DFT results

compound  symmetry  system  method  remark  result  experiment
As1 Cu2 Mn2 Pb1  P4mm, tetragonal  -  PW91  -  density of states within about 0.2 eV of the Fermi level 0.421 states/eV per atom; spin polarisation near the Fermi level -28.74 %; largest spin moment on one atom 3.836 μB  -
wurtzite zinc telluride  -  -  PET-MAD-S 1.6 (machine-learned potential)  -  bulk modulus 47 GPa  ZnTe (zincblende, F-43m): bulk modulus 51 GPa
Hf2 S5 Se1 Zr1  P3m1, trigonal  -  PET-MAD-S 1.6 (machine-learned potential)  doubtful: it includes the strain energy of another functional's geometry  energy of formation -1.77 eV per atom  -
LaAsTe  Pnma  -  r2SCAN  -  volume 28.9 Å³ per atom  volume 28.05 Å³/atom (153 K, diffraction)
B2 TiPt  Pm-3m  -  r2SCAN  -  density of states within about 0.2 eV of the Fermi level 1.331 states/eV per atom; mean Fermi velocity 4.039 10⁵ m/s  -
Al4 Hf1 Mg1 N6  Cm, monoclinic  -  PBEsol  -  mean distance from the Hf site to its 4 nearest neighbours 2.057 Å  -
Al1 As1 Au3 Cd3  Pmm2, orthorhombic  on the lattice of Pt3Cd3AlAs  PBEsol  -  density of states within about 0.2 eV of the Fermi level 0.280 states/eV per atom  -
Bi2 Ca1 Mn1  P4/nmm, tetragonal  -2% biaxial strain in the (110) plane  PBEsol  -  lattice constant a 4.425 Å; lattice constant c 10.32 Å; density 8.436 g/cm³; mean distance to the nearest neighbour 2.960 Å; shortest distance from Mn to its first shell of neighbours 2.762 Å; longest distance from Mn to its first shell of neighbours 2.762 Å  unstrained Bi2 Ca1 Mn1 (P4/nmm): a = 4.498, c = 11.069 Å (295 K, neutron powder diffraction)
Ba2 O6 Sn1 Ti1  Fm-3m, cubic  +1.6% biaxial strain in the (001) plane  rigid-ion Morse (force field)  -  volume 13.6 Å³ per atom  -
Al1 Ba1 Ga1 H2 O3  P-62c, hexagonal  -  SevenNet-0 (machine-learned potential)  -  lowest optical phonon at the zone centre (negative if imaginary) -301.2 cm⁻¹  -
ordered Ga1.5Al0.5O3  Cm, monoclinic  +1.5% uniaxial strain along [001]  HSE06@PBE  -  calculated smallest direct gap 4.175 eV  Ga1.5Al0.5O3 (alloy, monoclinic beta, C2/m): band gap 5.15 eV (film, XPS energy loss onset)
K1 La1 O3 Pd1  C2/m, monoclinic  +1.6% biaxial strain in the (010) plane, other dimensions held  PBE  doubtful  mean electron mass 0.45 electron masses  -
ZrScInC  P-6m2  -  revTPSS  -  calculated band gap 0.00 eV  -
ordered Ge0.5Sn0.25Si0.25N  I-4, tetragonal  -  PET-OMAD-S (machine-learned potential)  -  lowest optical phonon at the zone centre (negative if imaginary) -222.4 cm⁻¹  -
F1 N1 Pb1 Sr1  R3m, rhombohedral  -  PBE+SOC  -  mean electron mass 0.27 electron masses  -
Ta5C2N3  R-3m  -  r2SCAN  doubtful  density of states within about 0.2 eV of the Fermi level 0.333 states/eV per atom  -
S1 Se1 W1  -  2D sheet  PBEsol  -  calculated band gap 1.86 eV  -
Al1 Mn2 O4  Imma, orthorhombic  +1.5% biaxial strain in the (001) plane  PBE  -  energy relative to the unstrained cell 3.656 meV/atom; mean in-plane stress, positive in tension 3.619 GPa  -
AgNO2 (silver nitrite)  Imm2, orthorhombic  +2.4% uniaxial strain along [100], other dimensions held  HSE06@PBE  -  calculated band gap 2.89 eV  -
ordered GaTe0.5Se0.5  -  2D sheet, -0.5% biaxial strain in its plane  PET-OMat-S (machine-learned potential)  -  energy relative to the unstrained cell 0.416 meV/atom; mean in-plane stress, positive in tension -0.391 N/m  -
Y5InN6  C2/m  -  PBEsol  -  energy of formation -1.54 eV per atom  -
C3 Si2 Ti1  P3m1, trigonal  -  LDA  -  hole mass (harmonic mean over directions) 0.820 m_e  -
ordered Hf0.5Ti0.5PtS4  C2/m, monoclinic  on the lattice of HfTiSn2S8  PBE  -  calculated smallest direct gap 0.603 eV  -
Cr1 N1 Ti1  Cmmm, orthorhombic  -  r2SCAN  -  density of states within about 0.2 eV of the Fermi level 0.842 states/eV per atom  -